DFT results

r²SCAN run on RbPa(BO3)2 (C2/c, No. 15) finished: mean Bader basin volume (Rb) = 26.6 Å³, mean Bader basin volume (Pa) = 16.0 Å³, mean Bader basin volume (B) = 1.7 Å³, mean Bader basin volume (O) = 17.6 Å³
r²SCAN+rVV10 run on Hg2TeBr3 (P21/c, No. 14) finished: hole mass (at 15° from c) = 1.1 m_e, hole mass (at 15° from the normal to the bc plane) = 2.6 m_e, hole mass (along b) = 5.1 m_e
r²SCAN+rVV10 run on SF6 (C2/m) finished: volume = 11.8 Å³/atom; vs experiment: volume 12.64 Å³/atom (diffraction)
r²SCAN run on LiCoSe2 (P-3m1, No. 164) finished: electrons per atom (filled shells, Co 3d) = 7.7, band centre from the valence band top (filled shells, Co 3d) = -1.76 eV, electrons per atom (filled shells, Se 4p) = 4.7, band centre from the valence band top (filled shells, Se 4p) = -3.43 eV
r²SCAN run on Na2ZrSe3 (C2/m, No. 12) finished: bulk over shear modulus = 1.51, longitudinal sound speed = 4.13 km/s, transverse sound speed = 2.45 km/s, mean sound speed = 2.71 km/s, Debye temperature = 280 K, minimum lattice thermal conductivity = 0.60 W/(m K)
r²SCAN run on Y3Pd2Sn3 (Cmcm, No. 63) finished: mean Bader charge (Y) = 1.66 e, mean Bader charge (Pd) = -1.28 e, mean Bader charge (Sn) = -0.81 e
r²SCAN+rVV10 run on Sr2LaPaP4 (P2/m, No. 10) finished: electron density of states mass = 0.54 m_e, effective density of conduction states at 300 K = 1e+19 per cm³, distance to the next conduction band = 0.05 eV, hole mass = 0.53 m_e, hole density of states mass = 0.61 m_e, effective density of valence states at 300 K = 1.2e+19 per cm³
r²SCAN run on Ni16GeP5 (P-1) finished: states at the Fermi level per eV per atom of its element (Ni 3d) = 0.48, states at the Fermi level per eV per atom of its element (Ge 4s) = 0.030, states at the Fermi level per eV per atom of its element (Ge 4p) = 0.33, states at the Fermi level per eV per atom of its element (P 3p) = 0.24